First-principles data

Calculations on orthorhombic CdCeCsSe<sub>3</sub> [Cmcm, No. 63] with r2SCAN yield an a-axis lattice constant of 4.427 angstrom, a b-axis length of 16.037 angstrom and a c lattice constant of 11.515 angstrom. In the lab, it shows a = 4.388, b = 15.758, c = 11.424 Å (153 K, diffraction, on the paper's own axes). With vdW-DF2, we obtain for B1 cerium monosulfide a Ce spin moment of 1.07 μB. As measured, it has an ordered moment of 0.57 μB (for Ce). With PBE, we obtain for orthorhombic HgCs<sub>2</sub>Se<sub>2</sub> [Pbam, No. 55] a formation energy from the elements of -0.90 eV atom⁻¹. With HSE06, we obtain for Heusler SnMnRh<sub>2</sub> [Fm-3m, No. 225] a total magnetic moment per atom of 1.28 μB/atom. When it is measured, the saturation moment per atom is 0.775 μB (Heusler, 5 K). Calculations on cubic Bi<sub>12</sub>GeO<sub>20</sub> [I23, No. 197] with r2SCAN0 yield an elastic tensor component C<sub>33</sub> of 137 GPa, an elastic tensor component C<sub>44</sub> of 23.7 GPa and an elastic tensor component C<sub>66</sub> of 23.7 GPa. Measurements on Bi12GeO20 (I23) find a C44 of 25.5 GPa (single crystal, constant electric field). Calculations on hexagonal lutetium manganite [P6<sub>3</sub>cm, No. 185] with PBE+D3 yield a total magnetic moment per atom of 0.27 μB/atom. With G0W0@r2SCAN, we obtain for Ruddlesden-Popper ZrBa<sub>2</sub>S<sub>4</sub> (at the r2SCAN+rVV10 geometry) a calculated bandgap energy of 1.77 eV. With LAK, we obtain for Tl2Hg3Se4 [C2/c] a formation energy from the elements of -0.27 eV atom⁻¹. With r2SCAN, we obtain for orthorhombic EuLiPSe<sub>4</sub> [Ama2, No. 40] an a-axis lattice constant of 9.789 angstrom, a b-axis length of 9.900 angstrom and a c lattice constant of 7.430 angstrom. As measured, it has a = 10.559, b = 10.415, c = 6.492 Å (crystal structure refinement, on the paper's own axes). Calculations on cubic europium [Im-3m, No. 229] with r2SCANh yield a Eu spin moment of 7.33 μB. In the lab, Eu (phase not stated) shows an ordered moment of 5.9 μB (for Eu, 4.2 K, neutron diffraction). Calculations on B1 sodium chloride with r2SCAN+D3 yield a P-wave velocity of 4.89 km/s, a transverse sound velocity v<sub>t</sub> of 2.85 km/s and a Debye temperature (Θ<sub>D</sub>) of 335 K. Measurements on it find a longitudinal speed of sound of 4.536 km/s (295 K, Voigt-Reuss-Hill average of measured elastic constants), a transverse speed of sound of 2.59 km/s (halite, isotropic polycrystalline average) and a Debye temperature of 321 K (from elastic constants). Calculations on rock-salt rubidium bromide [Fm-3m, No. 225] with r2SCAN+rVV10 yield a mean atomic volume of 40.1 Å³ per atom. Experiment gives it a volume of 40.65 Å³/atom (diffraction). Calculations on MgTa2O6 [P42/mnm] with HSEsol (remark: of the electrons alone, at long wavelengths) yield a refractive index of 2.10 and a n<sub>max</sub> − n<sub>min</sub> of 0.0907. When it is measured, the refractive index is 2.07 (in the basal plane, direct focusing in a polarizing microscope). Calculations on MgBr2 [P-3m1] with r2SCAN yield an a-axis lattice constant of 3.852 angstrom and a c lattice constant of 6.532 angstrom. In experiments on it, a = 3.81, c = 6.26 Å (CdI2 type). With rVV10, we obtain for α-Sr3(PO4)2 [R-3m] a bulk modulus B of 95 GPa. When Sr3(PO4)2 (R-3m) is measured, the bulk modulus is 89.5 GPa (powder, room-temperature synchrotron XRD in multianvil press to 20 GPa). With r2SCAN0, we obtain for CsCl-type AuY a formation energy from the elements of -0.91 eV atom⁻¹.